First-principles data

| Compound | Space group | Case | measured | Functional | Remark | Volume [Å³/atom] |
|---|---|---|---|---|---|---|
| orthorhombic PbZn2O3 | Immm | - | - | AM05 | - | 12.5 |
| trigonal SiSe2 (silicon diselenide) | P-3m1 | (0001) biaxial strain, ε = +2.25% | unstrained SiSe2 (Ibam): volume = 28.25 Å³/atom (diffraction) | r²SCAN+D3(BJ) | - | 22.2 |
| AsS | C2/c | - | volume = 25.21 Å³/atom (diffraction) | rev-vdW-DF2 | - | 24.8 |
| monoclinic C2H2Cl4 | P21/c | under an applied pressure of 0.5 GPa | - | r²SCAN+D3(BJ) | - | 17.0 |
| C8H8O2Te2 | P-1 | at 3 GPa | - | HSE06+D3(BJ) | - | 9.7 |
| MgGeP2 | I-42d | at 6 GPa | - | DFT-LDA | - | 20.0 |
| PdNi3 | Imm2 | spins alternating (100) planes | - | GGA-PBEsol | - | 11.5 |
| monoclinic BaSr2S3 | C2/c | - | - | PBEsol+SOC | - | 28.3 |
| rhombohedral ordered In0.2Al0.8P0.8Sb0.2 | R3m | (0001) biaxial strain, ε = +1% | - | HSE | - | 23.4 |
| calcium ferrite-type CaAl2O4 | Pnma | (001) biaxial strain, ε = -3% | unstrained CaAl2O4 (P21/c): volume = 12.73 Å³/atom (diffraction) | r²SCAN | - | 9.0 |
| tetragonal Li4UO5 | I4/m | (001) biaxial strain, ε = +0.75% | - | rev-vdW-DF2 | - | 10.1 |
| Sc5Ga3N8 | Cmm2 | - | - | r²SCAN | - | 10.8 |
| orthorhombic TiNbCo5Pt | Pmm2 | - | - | r²SCAN | - | 12.1 |
| tetragonal ZrPd5Ag2 | I4/mmm | - | - | r²SCAN | - | 16.1 |
| Cr3Pt | Pm-3m | - | Cr3Pt (Pm-3n): volume = 13.08 Å³/atom (diffraction) | r²SCAN | - | 12.4 |
| tetragonal Pt5SnP | P4/mmm | - | - | GAM | - | 16.0 |
| monoclinic K2FeO2F4 | C2/m | - | - | MACE-MPA-0 (machine-learned potential) | doubtful: it relaxed to a cell whose proportions differ from the given one's by over 8% | 15.4 |
| cubic ScCu7O12 | Im-3 | - | - | GGA-PBEsol | - | 9.3 |
| SrInAlF6 | P312 | - | - | PET-MAD-S 1.6 (machine-learned potential) | - | 17.7 |
| orthorhombic Ta5VCo10 | Immm | (001) biaxial strain, ε = +1.5% | - | GGA-PBEsol | - | 12.6 |
| tetragonal Cu2ZnGaTe4 | I-4 | [100] axis strained uniaxially by +1% | - | SevenNet-l3i5 (machine-learned potential) | - | 28.0 |
| rhombohedral MnZrO3 | R3c | (0001) biaxial strain, ε = +0.75% | - | rigid-ion Morse (force field) | - | 12.5 |
| Fe2Pt6CuAg | Cm | - | - | EAM (force field) | - | 13.8 |
| triclinic CaAg2GeSSe3 | P1 | - | - | MACE-MPA-0 (machine-learned potential) | - | 24.8 |